DFT results

| formula | space group | functional | remark | result | observed |
|---|---|---|---|---|---|
| Heusler Co2FeSi | - | DFT (PBEsol) | - | magnetic moment per atom 1.3 Bohr magnetons per atom | saturation moment per atom = 1.5 μB (Heusler L2_1, low temperature magnetometry) |
| trigonal Al6 Ga1 In1 N8 | P3m1 | r2SCAN meta-GGA | - | E_f -1.3 eV atom⁻¹ | - |
| orthorhombic Al1 As2 In4 Sb3 | Imm2 | r2SCAN meta-GGA | without LO-TO splitting | highest Γ-point phonon frequency 319 cm⁻¹ | - |
| hexagonal Hf1 Te1 | P-6m2 | SCAN | - | V/N 23 A^3/atom | - |